DFT results

ordered ScGa<sub>0.5</sub>Al<sub>0.5</sub>O<sub>3</sub> (space group Cm) by PBEsol -> volume 10.9 Å³/atom
PtFe (space group P4/mmm), on the lattice of NiFe by r2SCAN -> magnetic moment 1.53 μB/atom [lab value: unstrained Fe0.5Pt0.5 (alloy, Fm-3m): saturation moment per atom 1.48 μB (4.2 K, magnetization)]
Ta3Co3GeSi2 (space group P-6) by AM05 -> volume 13.2 Å³/atom
ZrS2, sheet, -1.5% biaxial strain in its plane by HSE06@PBE -> electron affinity 5.48 eV